Simulation summary

We ran HSE06 on GaCl3 (C2/m, monoclinic) and found that its volume is 36.8 Å³ per atom. In experiments on it, the volume is 29.31 Å³/atom (diffraction).

When hcp Zn (P63/mmc) is calculated with BEEF-vdW, the volume is 16.0 Å³ per atom. When Zn (P63/mmc) is measured, the volume is 15.21 Å³/atom (diffraction).